DFT results

B1 Cd1 (space group R-3m, No. 166)
functional: DFT-PBEsol
room-temperature resistivity: 9 μΩ·cm

ScHfZr2 (space group P4/mmm)
functional: DFT-PBEsol
room-temperature resistivity: 46 μΩ·cm

K1 Ni2 Se2 (space group I4/mmm, No. 139), P = 8 GPa
functional: DFT-PBEsol
room-temperature resistivity: 74 μΩ·cm
measured: K1 Ni2 Se2 (I4/mmm) at ambient pressure: resistivity 350 μΩ cm (polycrystal, 295 K)

Ag1 Ba1 Ge2 Mg1 (space group I-4m2, No. 119)
functional: DFT-PBEsol
room-temperature resistivity: 18 μΩ·cm

HfTi2C2N (space group P3m1)
functional: DFT-PBEsol
room-temperature resistivity: 12 μΩ·cm

tetragonal MoB
functional: DFT (r2SCAN)
room-temperature resistivity: 13 μΩ·cm
measured: resistivity 45 μΩ cm (α, 298 K)

La1 Pd3 Si1 (space group P4mm, No. 99)
functional: DFT-PBEsol
room-temperature resistivity: 29 μΩ·cm

Pd3In (space group Pm-3m)
functional: DFT (r2SCAN)
room-temperature resistivity: 10 μΩ·cm

Ge1 Nb2 Si3 W2 (space group Pm, No. 6)
functional: DFT (r2SCAN)
room-temperature resistivity: 32 μΩ·cm

Ag1 Mg3 Pt2 (space group P4/mmm, No. 123)
functional: DFT (r2SCAN)
room-temperature resistivity: 5 μΩ·cm

Cu3 Mo1 (space group P4/mmm, No. 123)
functional: DFT (r2SCAN)
room-temperature resistivity: 10 μΩ·cm

C1 N3 Nb2 W2 (space group Pm, No. 6)
functional: DFT-PBEsol
room-temperature resistivity: 17 μΩ·cm

bcc Ba, biaxially strained by +3% in the (001) plane, cell otherwise fixed
functional: DFT (r2SCAN)
room-temperature resistivity: 26 μΩ·cm
measured: unstrained Ba (Im-3m): resistivity 33.2 μΩ cm (polycrystal, 293 K, handbook value)

Al3 La3 Si2 Zn1 (space group P-62m, No. 189)
functional: DFT-PBEsol
room-temperature resistivity: 72 μΩ·cm

Al3 Ni2 V1 (space group P4/mmm, No. 123)
functional: DFT-PBEsol
room-temperature resistivity: 16 μΩ·cm

TiAuAl2 (space group P4/mmm)
functional: DFT (r2SCAN)
room-temperature resistivity: 13 μΩ·cm

Cu1 La1 (space group R-3m, No. 166), same cell size and shape as SrCu
functional: DFT (r2SCAN)
room-temperature resistivity: 97 μΩ·cm

In1 Ti3 (space group Pmmn, No. 59)
functional: DFT (r2SCAN)
room-temperature resistivity: 68 μΩ·cm

In2 Rh3 S2 (space group R-3m, No. 166)
functional: DFT (r2SCAN)
room-temperature resistivity: 60 μΩ·cm

Ba1 Rh1 Zn2 (space group R3m, No. 160), same cell size and shape as BaRhCu2
functional: DFT (r2SCAN)
room-temperature resistivity: 41 μΩ·cm

Sc2Ru3Ni (space group R-3m)
functional: DFT-PBEsol
room-temperature resistivity: 35 μΩ·cm

Au1 Cu1 Te2 (space group P3m1, No. 156)
functional: DFT-PBEsol
room-temperature resistivity: 44 μΩ·cm

TaNbMo2P4 (space group Pmm2)
functional: DFT (r2SCAN)
room-temperature resistivity: 17 μΩ·cm

Pd3 Rh1 (space group Pm-3m, No. 221)
functional: DFT-PBEsol
room-temperature resistivity: 7 μΩ·cm

Al2 Si1 Ti1 (space group I-4m2, No. 119)
functional: DFT-PBEsol
remark: doubtful
room-temperature resistivity: 36 μΩ·cm

C2 Si2 Ti3 V1 (space group P3m1, No. 156), same cell size and shape as Ti3VC2Ge2
functional: DFT-PBEsol
room-temperature resistivity: 32 μΩ·cm

YPt2B2C (space group I4/mmm)
functional: DFT-PBEsol
room-temperature resistivity: 45 μΩ·cm

Ge2 Pd1 Ru1 Sr1 (space group I-4m2, No. 119), same cell size and shape as SrNiRuGe2
functional: DFT (r2SCAN)
room-temperature resistivity: 18 μΩ·cm

Ru1 Ta1 W2 (space group Pm, No. 6)
functional: DFT (r2SCAN)
room-temperature resistivity: 33 μΩ·cm

In1 Zr3 (space group Pm-3n, No. 223)
functional: DFT (r2SCAN)
room-temperature resistivity: 59 μΩ·cm

orthorhombic OsB2, (001) biaxial strain, ε = -1%
functional: DFT (r2SCAN)
room-temperature resistivity: 23 μΩ·cm
measured: unstrained OsB2 (orthorhombic, Pmmn): resistivity 36 μΩ cm (ceramic, 300 K, four-probe ac resistivity)

LaNiGe (space group P-6m2)
functional: DFT-PBEsol
room-temperature resistivity: 64 μΩ·cm